DFT results

HSE06 predicts that NbRu3 (P63/mmc) has a density of states within about 0.2 eV of the Fermi level of 0.901 states/eV per atom. HSE06 gives BaRh3Ge2 (P6/mmm) (remark: doubtful: it includes the strain energy of another functional's geometry) an energy of formation of -0.86 eV/atom. TASK predicts that HgPbS4Zn2 (R3m) has a mean electron mass of 0.91 m_e. PBEsol+U gives SrZnSi (P63/mmc) a volume of 23.2 Å³/atom. r2SCAN gives MnNiPtAl (F-43m) a density of states within about 0.2 eV of the Fermi level of 0.600 states/eV per atom, a mean Fermi velocity of 5.095 10⁵ m/s, a spin polarisation near the Fermi level of -46.07 % and a largest spin moment on one atom of 3.947 μB. PBEsol gives C2F4InLu3 (Cm) a shear modulus (Hill average) of 58.23 GPa, a Young's modulus (Hill average) of 145.2 GPa, a Poisson's ratio (Hill average) of 0.247, a longitudinal speed of sound in a polycrystal of 4.388 km/s and a transverse speed of sound in a polycrystal of 2.545 km/s. r2SCAN gives BrNaO6Ra2 (Fm-3m) an energy of formation of -1.50 eV/atom. PET-MAD-S 1.6 (machine-learned potential) predicts that CdHg4Se2Te3 (I-4m2) has a volume of 33.1 Å³/atom. HSE06 predicts that hcp Co (P63/mmc) ([1-100], [0001] shear strain component = +4.5%) (remark: doubtful: it relaxed to a cell whose proportions differ from the given one's by over 8%) has a calculated band gap of 0.00 eV. When unstrained Co (P63/mmc) is measured, the band gap is 0 eV (a metal, no gap). vdW-DF2 predicts that AsBaCu (P-6m2) (in the unit cell of BaCuP) has a calculated band gap of 0.00 eV. HSE06 predicts that Ba2Cd2Cu2S5 (C2/m) (+1% uniaxial strain parallel to [001]) has a calculated band gap of 2.19 eV. As measured, unstrained Ba2Cd2Cu2S5 (C2/m) has a band gap of 2.21 eV (UV-vis diffuse reflectance). r2SCAN predicts that CaCu2Al (R-3m) has a phonon-limited resistivity at 300 K of 6.6 μΩ cm.